With DFT-PBEsol, we obtain for TiHfSi$_{2}$ (P2$_{1}$/m, #11) a volume of 15.7 Å³ per atom.
Calculations on AgNaSe (P4/mmm, #123) (superlattice with 2/2 periodicity) with SevenNet-l3i5 (machine-learned potential) yield a volume of 24.3 Å³ per atom.
Calculations on Sr2SeS (P4/mmm) (3 + 3 superlattice) with DFT-PBE yield a density of 4.018 g/cm³, a mean distance to the nearest neighbour of 3.044 Å, a lattice constant a of 4.376 Å, a lattice constant c of 18.54 Å, a mean distance from Se to its 6 nearest neighbours of 3.115 Å and a mean distance from S to its 6 nearest neighbours of 3.071 Å.
With DFT-PBEsol, we obtain for BiLa$_{2}$ (I4/mmm, #139) a density of states within about 0.4 eV of the Fermi level of 1.167 states/eV per atom.
Calculations on InCu$_{2}$Ag (P4/mmm, #123) with DFT-PBE yield a density of states within about 0.4 eV of the Fermi level of 0.287 states/eV per atom.
With MACE-MPA-0 (machine-learned potential), we obtain for RuNiGeSi (P1, #1) (superlattice with 2/2 periodicity) a bulk modulus of 172 GPa.
With SevenNet-l3i5 (machine-learned potential), we obtain for InAlO3 (R3c) an energy of formation of -2.23 eV per atom.
With DFT-PBEsol, we obtain for GaTi$_{2}$ (P6$_{3}$/mmc, #194) a volume of 15.6 Å³ per atom. Measurements on GaTi2 (P63/mmc) find a volume of 16.15 Å³/atom (diffraction).
With DFT-PBE, we obtain for Ta2Nb2C2TeS (Pmm2) (3 + 3 superlattice) a calculated band gap of 0.00 eV.
With hybrid DFT (HSE06), we obtain for a sheet of BiSbSeTe$_{2}$ (bilayer, one layer rotated by 180°, Te directly above Sb) (remark: doubtful) an electron affinity of 4.24 eV.
With DFT-PBE, we obtain for TiHfGe$_{2}$ (Amm2, #38) a calculated band gap of 0.00 eV.
With PBE+D3(BJ), we obtain for MoSeTe (P-6m2, #187) (remark: doubtful) a static permittivity of 18.1.
Calculations on a sheet of Ga2TeSe (two layers, parallel, Te over Se) with DFT (LDA) (remark: doubtful) yield an ionization potential of 5.56 eV.
With PET-OMat-S (machine-learned potential), we obtain for FeMnPb$_{4}$Se$_{4}$Te$_{2}$ (P3m1, #156) (superlattice with 1/1 periodicity) a volume of 27.5 Å³ per atom.
Calculations on Pb2Cd2SSeTe2 (P1, triclinic) (2/2 superlattice) with DFT-PBE yield a mean distance from Cd to its 6 nearest neighbours of 3.088 Å.
With PW91, we obtain for NiPtCo (P3m1, #156) (remark: doubtful: it includes the strain energy of another functional's geometry) an energy of formation of 0.03 eV per atom.
Calculations on Cd$_{3}$Zn$_{3}$S$_{2}$Se$_{2}$Te$_{2}$ (Pm, #6) (superlattice with 1/1 periodicity) with PET-OMat-S (machine-learned potential) yield a shear modulus (Hill average) of 20.10 GPa and a Young's modulus (Hill average) of 52.86 GPa.
Calculations on a sheet of SnS$_{2}$ (bilayer, 0° twist, S over deeper-lying S) with DFT (r2SCAN) yield a calculated smallest direct gap of 2.067 eV.
Calculations on AlGaNi$_{2}$ (P4/mmm, #123) with DFT-PBE yield an energy of formation of -0.51 eV per atom.
Calculations on Mg$_{2}$TeSe (P4/mmm, #123) (superlattice with 1/1 periodicity) with DFT-PBE yield a hole mass (harmonic mean over directions) of 0.304 m_e, a shear modulus (Hill average) of 34.85 GPa, a Young's modulus (Hill average) of 85.62 GPa, a Poisson's ratio (Hill average) of 0.229, a longitudinal speed of sound in a polycrystal of 4.725 km/s and a transverse speed of sound in a polycrystal of 2.803 km/s.
Calculations on a sheet of ZnSnTe$_{2}$ (2L, θ = 180°, Te-over-hollow registry) with PBEsol+D3(BJ) (remark: doubtful) yield an electron affinity of 5.36 eV.
With HSEsol, we obtain for a sheet of ZrSSe (two layers, parallel, S over Zr) a calculated smallest direct gap of 1.857 eV.
Calculations on SnZnSbAs (I2$_{1}$2$_{1}$2$_{1}$, #24) (superlattice with 1/1 periodicity) with PET-MAD-S 1.6 (machine-learned potential) yield a bulk modulus of 51 GPa.
With PET-OMat-S (machine-learned potential), we obtain for ZrHfGeSiS$_{2}$ (Pmm2, #25) (superlattice with 1/1 periodicity) a bulk modulus of 125 GPa.
With rev-vdW-DF2, we obtain for a sheet of PbBr$_{2}$ (two monolayers stacked with a 180° twist, bromine above deeper-lying bromine) a lattice constant a of 4.408 Å, a mean distance to the nearest neighbour of 3.057 Å, a height between the outermost atoms of 9.747 Å and a spacing of the two layers' centres of 6.356 Å.
With DFT-PBEsol, we obtain for TaSnC2 (P3m1) (4 + 4 superlattice) a volume of 14.8 Å³ per atom.
With DFT-PBE, we obtain for Ni2Mn2SeSTe2 (P3m1, trigonal) (2/2 superlattice) (remark: doubtful) a volume of 18.3 Å³ per atom.
With PBE+D3(BJ), we obtain for a sheet of InGaS2 (two layers, parallel, S over a deeper S) a binding energy of the two layers of 0.283 J/m².
With MACE-MPA-0 (machine-learned potential), we obtain for LiSbS$_{2}$ (P4/mmm, #123) a volume of 20.0 Å³ per atom.
With LDA (VWN), we obtain for CdMgO$_{2}$ (P-4m2, #115) a calculated band gap of 0.98 eV.
With PBE+D3(BJ), we obtain for a sheet of HfSTe (two monolayers in the same orientation, sulfur above sulfur) (remark: doubtful) a work function of 4.63 eV.
With SevenNet-l3i5+D3(BJ) (machine-learned potential), we obtain for SnHf$_{2}$SiO$_{8}$ (P-1, #2) (superlattice with 1/1 periodicity) an elastic Debye temperature of 544.2 K.